## rock salt InN, ε_biax = -2.25% in the (001) plane, all other strains zero
GFN1-xTB (tight binding) results
lowest optical phonon frequency at Γ (imaginary shown as negative): 236.6 cm⁻¹

## anatase TiO2, pressurized to 8 GPa
PBE results
lowest optical phonon frequency at Γ (imaginary shown as negative): 143.5 cm⁻¹
average high-frequency dielectric constant: 6.680
static refractive index n(0) averaged over directions: 2.585
signed birefringence (n_ε − n_ω): -0.125
expt.: TiO2 (anatase, I41/amd) at ambient pressure: electronic permittivity = 6.25 (at 600 nm), refractive index = 2.49 (at 589 nm, bulk), size of the birefringence = 0.073 (at 589 nm)

## BiI3 (bismuth iodide) [P-31m]
PBE+D3(BJ) results
lowest optical phonon frequency at Γ (imaginary shown as negative): 34.56 cm⁻¹
average high-frequency dielectric constant: 6.821
static refractive index n(0) averaged over directions: 2.612
signed birefringence (n_ε − n_ω): -0.327
expt.: BiI3 (R-3): electronic permittivity = 7.1 (in the basal plane), refractive index = 3.13 (single crystal, at 1000 nm), size of the birefringence = 0.22 (single crystal, at 1200 nm, 295 K, uniaxial negative)

## Pb2ZrTiO6 (lead zirconium titanium oxide) [P4/mmm]
SevenNet-0+D3(BJ) (machine-learned potential) results
lowest optical phonon frequency at Γ (imaginary shown as negative): -212.0 cm⁻¹

## scheelite WSrO4 [I4_1/a], pressurized to 4 GPa
PET-OMAD-S (machine-learned potential) results
lowest optical phonon frequency at Γ (imaginary shown as negative): 60.73 cm⁻¹

## CdZn3O4 (cadmium zinc oxide) [P3m1], +4.5% uniaxial deformation along [0001]
PBEsol results
lowest optical phonon frequency at Γ (imaginary shown as negative): 47.25 cm⁻¹

## FeSi-type CoSi, -2% (001) biaxial strain
GFN1-xTB (tight binding) results
lowest optical phonon frequency at Γ (imaginary shown as negative): 165.0 cm⁻¹

## InGa3N4 (indium gallium nitride) [P-4m2], +1.2% (001) biaxial strain
GFN1-xTB (tight binding) results
lowest optical phonon frequency at Γ (imaginary shown as negative): 79.64 cm⁻¹

## intermetallic AlCu [P6_3/mmc], same cell size and shape as SnCu
MACE-MPA-0 (machine-learned potential) results
lowest optical phonon frequency at Γ (imaginary shown as negative): 54.77 cm⁻¹

## RuNi [P4/mmm]
PET-OMAD-S (machine-learned potential) results
lowest optical phonon frequency at Γ (imaginary shown as negative): 196.2 cm⁻¹

## RuNiGe4 (ruthenium nickel germanide) [R-3m]
SevenNet-l3i5 (machine-learned potential) results
lowest optical phonon frequency at Γ (imaginary shown as negative): 27.37 cm⁻¹

## intermetallic WNi [P4/mmm]
PBEsol results
lowest optical phonon frequency at Γ (imaginary shown as negative): 174.6 cm⁻¹

## SnPbPF [Amm2]
PET-MAD-S 1.6 (machine-learned potential) results
remark: doubtful: it relaxed to a cell whose proportions differ from the given one's by over 8%
lowest optical phonon frequency at Γ (imaginary shown as negative): -145.9 cm⁻¹

## intermetallic Ni2MnGa [Fm-3m]
PBEsol results
lowest optical phonon frequency at Γ (imaginary shown as negative): 171.4 cm⁻¹

## GeZrO3 [Pnma]
MACE-MPA-0 (machine-learned potential) results
lowest optical phonon frequency at Γ (imaginary shown as negative): 54.31 cm⁻¹

## ZnCdSeTe [P3m1], -1.5% uniaxial deformation along [1-100]
PET-MAD-S 1.6 (machine-learned potential) results
lowest optical phonon frequency at Γ (imaginary shown as negative): 37.34 cm⁻¹

## PtWS2Te2 [Cm]
PET-MAD-S 1.6 (machine-learned potential) results
lowest optical phonon frequency at Γ (imaginary shown as negative): 54.23 cm⁻¹

## AlS (aluminum sulfide), nanosheet
PBEsol results
lowest optical phonon frequency at Γ (imaginary shown as negative): 80.19 cm⁻¹

## Sn2PbSi (tin lead silicide) [R3m]
PET-OMat-S (machine-learned potential) results
lowest optical phonon frequency at Γ (imaginary shown as negative): 27.44 cm⁻¹

## InGaSe2 (indium gallium selenide) [R3m]
SevenNet-l3i5+D3(BJ) (machine-learned potential) results
lowest optical phonon frequency at Γ (imaginary shown as negative): 33.69 cm⁻¹

## Cs4GaVAs4 (cesium gallium vanadium arsenide) [I222]
PET-OMat-S (machine-learned potential) results
lowest optical phonon frequency at Γ (imaginary shown as negative): 32.18 cm⁻¹

## Co3IrSi4 (cobalt iridium silicide) [R3]
MACE-MPA-0 (machine-learned potential) results
lowest optical phonon frequency at Γ (imaginary shown as negative): 122.8 cm⁻¹

## NaBiTi2O6 (sodium bismuth titanium oxide) [P4mm]
LDA results
lowest optical phonon frequency at Γ (imaginary shown as negative): 51.51 cm⁻¹
average high-frequency dielectric constant: 6.131
static refractive index n(0) averaged over directions: 2.476
signed birefringence (n_ε − n_ω): -0.088
expt.: Na0.5Bi0.5TiO3 (alloy, R3c): refractive index = 2.346 (film, at 2066 nm, ellipsometry)

## Na6PBi [P-6m2], +0.75% (0001) biaxial strain
PBEsol results
lowest optical phonon frequency at Γ (imaginary shown as negative): 52.19 cm⁻¹

## CLYC (YLiCs2Cl6)
r²SCAN results
lowest optical phonon frequency at Γ (imaginary shown as negative): 49.70 cm⁻¹
average high-frequency dielectric constant: 2.809
static refractive index n(0) averaged over directions: 1.676
signed birefringence (n_ε − n_ω): 0.000
expt.: refractive index = 1.81 (at 305 nm)

## intermetallic Co3Pd2 [C2/m]
EAM (force field) results
lowest optical phonon frequency at Γ (imaginary shown as negative): 134.9 cm⁻¹

## TaNb4N5 (tantalum niobium nitride) [Cm]
PET-MAD-S 1.6 (machine-learned potential) results
lowest optical phonon frequency at Γ (imaginary shown as negative): 133.7 cm⁻¹

## ScInO3 (scandium indium oxide) [R32]
SevenNet-l3i5 (machine-learned potential) results
lowest optical phonon frequency at Γ (imaginary shown as negative): 148.6 cm⁻¹

## Sc7GaN8 (scandium gallium nitride) [P2/m]
PET-OMat-S (machine-learned potential) results
lowest optical phonon frequency at Γ (imaginary shown as negative): 75.48 cm⁻¹

## HfTaN2 (hafnium tantalum nitride) [P-6m2], pressurized to 2 GPa
PBEsol results
lowest optical phonon frequency at Γ (imaginary shown as negative): 119.7 cm⁻¹

## LiScO2 [P41212]
PBEsol results
lowest optical phonon frequency at Γ (imaginary shown as negative): 80.08 cm⁻¹

## SiGe [P3m1], pressurized to 4 GPa
PBE results
lowest optical phonon frequency at Γ (imaginary shown as negative): 53.03 cm⁻¹